Calculated properties

Measurements on unstrained Ag (P63/mmc) find a = 2.886, c = 10 Å (diffraction). Measurements on unstrained Ag (cubic close-packed, Fm-3m) find a density of 10.5 g/cm³.
Task: estimate the DFT (r2SCAN) result for 4H-Ag (space group P63/mmc) (-2% biaxial strain in the (0001) plane).
Answer: cell length a 2.851 Å, unit cell dimension c 9.612 Å, crystal density 10.59 g cm⁻³, nearest-neighbor distance averaged over all atoms 2.851 Å, min. Ag–1NN distance 2.851 Å and longest Ag bond length in the first coordination shell 2.913 Å

Measurements on NiGe (Pnma) find a volume of 13.40 Å³/atom (diffraction).
Task: estimate the DFT (r2SCAN) result for NiGe (space group P213).
Answer: volume 13 Å³/atom